SnS$_{2}$ (R-3m), +2.4% [1-100] uniaxial strain
functional: HSE06+D3
mean atomic volume: 24.0 Å³ per atom

BaCoO$_{2}$ (Cmme), +1.5% (010) biaxial strain
functional: rigid-ion Morse (force field)
mean atomic volume: 15.6 Å³ per atom
lab value: unstrained BaCoO2 (P3121): volume 16.62 Å³/atom (diffraction)

C$_{19}$H$_{14}$F$_{6}$N$_{2}$ (P-1), at 1.5 GPa
functional: PET-MAD-S 1.6+D3(BJ) (machine-learned potential)
mean atomic volume: 9.1 Å³ per atom
lab value: C19H14F6N2 (P-1) at ambient pressure: volume 10.38 Å³/atom (90 K, diffraction)

C$_{12}$H$_{24}$N$_{2}$Te$_{2}$ (P-1)
functional: r2SCAN+D3(BJ)
mean atomic volume: 9.9 Å³ per atom

SrTaO$_{3}$ (I4/mcm)
functional: r2SCAN
mean atomic volume: 13.1 Å³ per atom

FeBi$_{2}$ (I4/mcm), parallel spins
functional: PBEsol
mean atomic volume: 22.2 Å³ per atom

Ca$_{3}$CoNb$_{2}$O$_{9}$ (P-3m1)
functional: CHGNet 0.3.0 (machine-learned potential)
mean atomic volume: 12.9 Å³ per atom

Ba2HfTaO6 (P4/mmm), -1% biaxial strain in the (110) plane
functional: MACE-MPA-0 (machine-learned potential)
mean atomic volume: 14.3 Å³ per atom

BaScB2O6 (R-3)
functional: SevenNet-0 (machine-learned potential)
mean atomic volume: 13.6 Å³ per atom

CdV$_{2}$O$_{6}$ (P-31m)
functional: r2SCAN
mean atomic volume: 11.2 Å³ per atom
lab value: CdV2O6 (C2/m): volume 12.01 Å³/atom (diffraction)

ordered Mg$_{0.5}$Hg$_{0.5}$Se (R3m)
functional: PBEsol
mean atomic volume: 27.5 Å³ per atom

Cs2Sb2TeSe3 (P1)
functional: PBEsol
mean atomic volume: 41.1 Å³ per atom